Simulation summary

SrAl<sub>2</sub>ZrO<sub>6</sub> (No. 121) by GGA-PBEsol → formation energy from the elements -3.15 eV per atom
Nb2Mo2Se3Te5 (P3m1) by rev-vdW-DF2 → mass per unit volume 7.192 g/cm³, average nearest-neighbor distance 2.689 angstrom, cell parameter a 3.513 angstrom, lattice constant c 27.06 angstrom, mean Nb-site bond distance (CN = 6) 2.702 angstrom
WAs<sub>2</sub>O<sub>7</sub> (No. 14), biaxially strained by +0.8% in the (010) plane by HSE06@PBE → calculated E<sub>g</sub> 4.09 eV
GaAlC (No. 216) by optB88-vdW → cell volume per atom 14.2 Å^3/atom
MgZnTi2O6 (R3), on the lattice of MgZnHf2O6 by GGA-PBE → calculated min. direct gap 3.414 eV
Co<sub>2</sub>ZrSi<sub>2</sub> (No. 139) by PET-OMAD-S (machine-learned potential) → cell volume per atom 13.1 Å^3/atom
Ga<sub>2</sub>NAs (No. 115) by r2SCAN meta-GGA → cell volume per atom 16.4 Å^3/atom
BaAlSiH (P3m1) by GGA-PBEsol (remark: without LO-TO splitting) → maximum zone-center phonon frequency (no LO-TO splitting) 1234 cm^-1
AgNaCl<sub>2</sub> (No. 166) by GGA-PBE (remark: doubtful: it includes the strain energy of another functional's geometry) → formation energy from the elements -1.14 eV per atom
alpha′-Ag3In (Pm-3m), +1.6% biaxial strain in the (111) plane, other dimensions held by WC → average v<sub>F</sub> 11.58 10⁵ m/s
HfSn<sub>2</sub>Te<sub>3</sub>S<sub>2</sub>Se, two-dimensional structure by GGA-PBE → cell parameter a 3.813 angstrom, b 20.98 angstrom, average nearest-neighbor distance 2.683 angstrom, z<sub>max</sub> − z<sub>min</sub> of the atomic positions 3.568 angstrom, minimum first-shell coordination distance d<sub>min</sub> of Sn 2.599 angstrom, largest Sn–ligand distance in the first coordination shell 3.087 angstrom
Ga<sub>2</sub>S<sub>2</sub>Te (No. 109) by GGA-PBEsol (remark: doubtful) → lattice constant c 10.16 angstrom, average nearest-neighbor distance 2.361 angstrom
WS3 (Pm-3m), at 4 GPa by SCAN (remark: doubtful: it includes the strain energy of another functional's geometry) → ΔH relative to P6/mmm -4.19 meV per atom
ordered Mg<sub>0.5</sub>Cd<sub>0.5</sub>Se (No. 160), biaxially strained by -1% in the (10-10) plane by GGA-PBEsol → cell volume per atom 27.0 Å^3/atom
Sc<sub>4</sub>In<sub>3</sub>YN<sub>8</sub> (No. 6), biaxially strained by +1.6% in the (001) plane by GGA-PBEsol → cell volume per atom 12.4 Å^3/atom
ZrTaWN<sub>3</sub> (No. 156), under 5 GPa pressure by r2SCAN meta-GGA → average DOS within approximately ±0.2 eV of the Fermi level 0.422 states/eV per atom
NaAg<sub>2</sub> (No. 227) by GGA-PBEsol → lowest optical phonon frequency at Γ (imaginary shown as negative) 64.61 cm^-1
L12 scandium trialuminide, biaxially strained by -0.75% in the (001) plane by DFT-LDA → average DOS within approximately ±0.2 eV of the Fermi level 0.326 states/eV per atom, average v<sub>F</sub> 7.154 10⁵ m/s
ordered RbCl<sub>0.5</sub>Br<sub>0.5</sub> (No. 123), biaxially strained by -1.5% in the (001) plane by GGA-PBEsol → calculated min. direct gap 4.062 eV
MoZrSe4 (P-6m2), +2% biaxial strain in the (0001) plane by GFN1-xTB (tight binding) (remark: doubtful: it relaxed to a cell whose proportions differ from the given one's by over 8%; without LO-TO splitting) → maximum zone-center phonon frequency (no LO-TO splitting) 259 cm^-1
rutile germanium dioxide (No. 136), shear strain of +3.38% between the [110] and [001] directions by rigid-ion Morse (force field) → strain energy 5.675 meV per atom, shear stress 5.730 GPa
Mn<sub>2</sub>AuAl (No. 123) by GGA-PBEsol → mass per unit volume 9.467 g/cm³, average nearest-neighbor distance 2.684 angstrom, cell parameter a 3.261 angstrom, lattice constant c 5.505 angstrom, mean Al-site bond distance (CN = 14) 2.858 angstrom
MnFe<sub>2</sub>Co (No. 187) by r2SCAN meta-GGA → net spin moment 2.79 Bohr magnetons per atom
Li2PbSn (P4/mmm), +3% uniaxial strain along [110] by rVV10 (remark: doubtful: the k-mesh, or the interpolation on it, may be too coarse) → average DOS within approximately ±0.2 eV of the Fermi level 0.393 states/eV per atom, average v<sub>F</sub> 9.901 10⁵ m/s
Ti<sub>3</sub>Nb<sub>3</sub>Ga<sub>2</sub> (No. 25) by WC → average DOS within approximately ±0.2 eV of the Fermi level 1.316 states/eV per atom
w-BN (P63mc), +0.5% uniaxial strain along [0001] by PBE+D3(BJ) → lowest optical phonon frequency at Γ (imaginary shown as negative) 472.6 cm^-1, average electronic part of the relative permittivity 4.615 [observed: unstrained BN (cubic): electronic permittivity = 4.5 (polycrystal, 298 K, hot-pressed compact of crystallites, infrared reflectivity oscillator analysis)]
ScGa<sub>3</sub>O<sub>6</sub> (No. 8), biaxially strained by +1% in the (001) plane by DFT-LDA → calculated min. direct gap 2.632 eV
rutile niobium dioxide by GGA-PBEsol → cell volume per atom 11.6 Å^3/atom [observed: NbO2 (I41/a): volume = 11.72 Å³/atom (diffraction)]
pyrochlore bismuth stannate (No. 227) by r²SCAN+D3(BJ)-ATM → formation energy from the elements -1.65 eV per atom
Sn2Ge2SeSTe2 (Pm), +3% biaxial strain in the (001) plane, other dimensions held by DFT-LDA (remark: doubtful) → strain energy 11.80 meV per atom
silver by DFT-LDA → average v<sub>F</sub> 14.17 10⁵ m/s
Sn<sub>2</sub>SbNbO<sub>6</sub> (No. 25) by rev-vdW-DF2 → mass per unit volume 5.702 g/cm³, average nearest-neighbor distance 2.040 angstrom, cell parameter a 3.901 angstrom, b 7.982 angstrom, lattice constant c 5.125 angstrom, mean Sn-site bond distance (CN = 6) 2.546 angstrom